We ran MACE-MPA-0 (machine-learned potential) on L21 AlCu<sub>2</sub>Ti and found that its average volume per atom is 13.7 Å³ per atom. When it is measured, the volume is 13.66 Å³/atom (diffraction).
When HgRbCsTe (space group P4<sub>2</sub>22) is calculated with r²SCAN, the average volume per atom is 42.9 Å³ per atom.
When Sr<sub>4</sub>Te<sub>3</sub> (space group R-3m) is calculated with r²SCAN, the average volume per atom is 41.5 Å³ per atom.
We ran r²SCAN on SnAu<sub>2</sub>BaSe<sub>4</sub> (space group I222) and found that its average volume per atom is 29.8 Å³ per atom.
When SnPb<sub>4</sub>Se<sub>5</sub> (space group C2/m) is calculated with r2SCAN+rVV10, the average volume per atom is 28.5 Å³ per atom.
When InCd<sub>2</sub>CuSe<sub>4</sub> (space group Cm) is calculated with r²SCAN, the average volume per atom is 26.7 Å³ per atom.
We ran MACE-MPA-0 (machine-learned potential) on La<sub>2</sub>Sb (space group P4/nmm) and found that its average volume per atom is 33.0 Å³ per atom. Experiment gives La2Sb (I4/mmm) a volume of 32.32 Å³/atom (diffraction).
When ordered W<sub>0.5</sub>Mo<sub>0.5</sub> (space group P4/nmm) is calculated with EAM (force field), the average volume per atom is 15.8 Å³ per atom.
When Zr<sub>2</sub>HfCN<sub>2</sub> (space group I4/mmm) is calculated with r²SCAN, the average volume per atom is 12.2 Å³ per atom.
We ran HSE06+D3 on In4Se3S (space group Pm) and found that its average volume per atom is 29.3 Å³ per atom.
We ran HSE on CsRbOsO4 (space group I-4) and found that its average volume per atom is 27.8 Å³ per atom.
We ran PET-OMat-S (machine-learned potential) on InGaAl8N10 (space group P4/m) and found that its average volume per atom is 9.1 Å³ per atom.